Computed values

HSE06 predicts that 2H-gallium antimonide has a calculated energy gap of 0.74 eV. Experimentally, GaSb (P63mc) has a band gap of 0.84 eV (nanostructure, monochromated valence EELS onset).